1. intermetallic MnFeNi6 [Fm-3m]: DFT (PBE) mean density of states in a window of roughly ±0.2 eV centred on EF 0.730 states/eV per atom, spin polarization near the Fermi level -36.46 %, largest local magnetic moment (spin contribution) 3.106 Bohr magnetons
2. L10 FePd [P4/mmm]: DFT (PBEsol) mean density of states in a window of roughly ±0.2 eV centred on EF 0.629 states/eV per atom, average vF 4.906 10⁵ m/s, spin polarization near the Fermi level -57.84 %, largest local magnetic moment (spin contribution) 2.858 Bohr magnetons [lab value: ordered moment 3.01 μB (for Fe, extrapolated from room temperature to 0 K, by neutron diffraction)]
3. Ca3TiCBi2 [P-6m2]: DFT (PBEsol) (remark: doubtful: it includes the strain energy of another functional's geometry) formation energy -0.25 eV per atom
4. ordered Ta0.5Nb0.5C [P-6m2]: DFT (r2SCAN) mean density of states in a window of roughly ±0.2 eV centred on EF 0.426 states/eV per atom, average vF 6.221 10⁵ m/s
5. α-Fe: DFT (r2SCAN) net spin moment 2.56 μ_B/atom [lab value: saturation moment per atom 2.2 μB (bcc)]
6. NbW3S4Se4 [P3m1]: DFT (PBEsol) (remark: doubtful) mean density of states in a window of roughly ±0.4 eV centred on EF 0.209 states/eV per atom
7. GeSi2N4 [Cc], -1.5% biaxial strain in the (001) plane: mBJ CBM effective mass 0.49 mₑ
8. NiPSe3 [R3], -0.75% (0001) biaxial strain: DFT (LDA) net spin moment 0.00 μ_B/atom